According to DFT (PBEsol), the (001) facet of Ti3MoC3 [Cmcm] (8.6 Å thick layer) has a surface energy of 1.93 J m-2.
According to DFT-LDA, the (010) facet of Ga2NP [Cm] (3.5 Å thick layer) (remark: doubtful: it includes the strain energy of another functional's geometry) has a surface energy of 0.78 J m-2.
At the HSE12s level, the (110) facet of FePd2Au [P4/mmm] (5.9 Å thick layer) shows a calculated band gap of 0.00 eV.
At the r2SCAN meta-GGA level, Mn substituting for Nb in NbAs2 [C2/m] (1 in 16) (remark: doubtful: the moment doesn't fit the electron count, so bands are partly filled on this k-mesh) shows a calculated HOMO-LUMO energy gap ΔE_HL of 0.000 eV.
According to DFT (PBEsol), the (10-11) facet of CoNi4 [R-3m] (4.2 Å thick layer) has a work function Φ of 4.91 eV.
At the HSE06 hybrid DFT level, Nb substituting for Hf in HfCrPt6 [P4/mmm] (1/4 substitution) shows a density of electronic states g(E) within roughly 0.4 eV on either side of the Fermi level of 0.488 states/eV per atom, a degree of spin polarisation around E_F of 16.58 %, a total spin magnetic moment of the cell of 13.43 Bohr magnetons and a maximum spin magnetic moment on a single atom of 3.554 Bohr magnetons.
According to WC, Nb substituting for Ta in TaVPd6 [P4/mmm] (1 in 4) has a density of electronic states g(E) within roughly 0.4 eV on either side of the Fermi level of 0.771 states/eV per atom, a total spin magnetic moment of the cell of 8.96 Bohr magnetons and a maximum spin magnetic moment on a single atom of 2.004 Bohr magnetons.
At the r2SCAN meta-GGA level, CoPd2PtSe6 [R-3] shows a θ_D from elastic constants of 231.4 K.
According to HSE06 hybrid DFT, a neutral Se vacancy (site 1 of 2) in SnSSe [R3m] (24 atoms per supercell) has a calculated largest eigenvalue gap in the neighborhood of the Fermi level of 1.008 eV and a calculated HOMO-LUMO energy gap ΔE_HL of 1.008 eV. Experimentally, SnSSe (alloy, P-3m1) has a band gap of 1.59 eV (nanostructure, diffuse reflectance).
According to TPSSh, As substituting for Sb in Ti2FePtSb2 [Fdd2] (1 in 8) has a calculated largest eigenvalue gap in the neighborhood of the Fermi level of 1.396 eV and a calculated HOMO-LUMO energy gap ΔE_HL of 1.396 eV.
At the DFT (PBEsol) level, the (010) facet of CuSn2As3 [Cc] (6.2 Å thick layer) shows a surface energy of 0.64 J m-2.
At the DFT (PBEsol) level, the (100) surface of Ag2AlBO4 [I-4] (4.8 Å film) shows an ionization potential (IP) of 5.20 eV.
According to PBEsol+D3(BJ), the (100) surface of LaAu2GaSi [P4/nmm] (10.8 Å film) has a density of electronic states g(E) within roughly 0.2 eV on either side of the Fermi level of 0.498 states/eV per atom.
At the r2SCAN meta-GGA level, a neutral Y vacancy in Y2TaNbSi2 [P-4m2] (24 atoms per supercell) shows a density of electronic states g(E) within roughly 0.4 eV on either side of the Fermi level of 0.590 states/eV per atom.
According to DFT (PBEsol), BaMgAuAg [R3m] has an enthalpy of formation of -0.45 eV per atom.
At the HSE06 hybrid DFT level, the (100) surface of Zr2N2O [I4/mmm] (10.0 Å film) shows an ionization potential (IP) of 5.26 eV.
At the HSE06 hybrid DFT level, Cd4Zn2Se5Te [Cm] shows an enthalpy of formation of -0.74 eV per atom.
According to DFT (PBEsol), Zr5Ti2N7 [R-3m] has a density of electronic states g(E) within roughly 0.4 eV on either side of the Fermi level of 0.347 states/eV per atom, a Hill-averaged shear modulus G_H of 167.5 GPa, a VRH-averaged elastic modulus E of 417.1 GPa, an elastic constant C11 of 480.0 GPa, an elastic constant C12 of 144.5 GPa and an elastic constant C13 of 188.3 GPa.
At the DFT (PBEsol) level, the (11-20) facet of Ti2VMoC4 [R3m] (4.5 Å thick layer) shows a work function Φ of 4.20 eV.
At the HISS level, the (100) facet of Rb4IrO4 [I4/m] (4.1 Å thick layer) (remark: not the ground state) shows a total magnetic moment per atom of 0.33 μB per atom.
According to r2SCAN meta-GGA, Zr3SiN [Cmcm] has a lattice constant a of 3.468 Å, a lattice constant b of 11.13 Å, a length of lattice vector c of 8.604 Å, a ρ of 6.312 g cm⁻³, an avg. NN distance r_NN of 2.367 Å and a shortest interatomic distance d_min of 2.249 Å.
According to HSE06 hybrid DFT, Cd substituting for Ag in Ru6CoAg [P4/mmm] (1/4 substitution) has an energy of substitution of -0.24 eV.
According to r2SCAN meta-GGA, In substituting for Zn in Sc3ZnN2 [P63/mmc] (1/8 substitution) has an energy of substitution of -0.93 eV.
At the r2SCAN+D3(BJ) level, a two-dimensional (2D) nanosheet of AgHS [Aem2] (2 layers thick) shows an ionization potential (IP) of 5.47 eV.
At the DFT (PBEsol) level, VH4O2ICl [Cm] (remark: not the ground state) shows an enthalpy of formation of -1.02 eV per atom.
According to HSEsol, a two-dimensional (2D) nanosheet of LaHBr2 [P63/mmc] (1L) has an EA of 2.81 eV.
At the HSE06 hybrid DFT level, Rb3RhClF5 [Cm] shows an enthalpy of formation of -2.35 eV per atom.
According to mBEEF, La substituting for Sc in ScRuNiZn [F-43m] (1/8 substitution) (remark: doubtful: it includes the strain energy of another functional's geometry) has an energy of substitution of 1.38 eV.
At the HSE06 hybrid DFT level, Ga substituting for Zn in Y4PtZn2Al [R-3m] (1 in 8) shows a density of electronic states g(E) within roughly 0.4 eV on either side of the Fermi level of 0.422 states/eV per atom.
According to v2-sregTM, ErTiSi [P4/nmm] has a density of electronic states g(E) within roughly 0.2 eV on either side of the Fermi level of 2.317 states/eV per atom, a degree of spin polarisation around E_F of -65.57 % and a maximum spin magnetic moment on a single atom of 2.701 Bohr magnetons. As measured, it has an ordered moment of 8.4 μB (for Er, 2 K, neutron powder diffraction).
According to DFT (PBEsol), the (0001) surface of Rh3Ga2Al2 [R-3m] (13.5 Å film) has a density of electronic states g(E) within roughly 0.2 eV on either side of the Fermi level of 0.500 states/eV per atom.
At the rev-vdW-DF2 level, the (11-20) surface of AgAuCuSn [P3m1] (8.4 Å film) (remark: doubtful) shows a density of electronic states g(E) within roughly 0.2 eV on either side of the Fermi level of 0.326 states/eV per atom.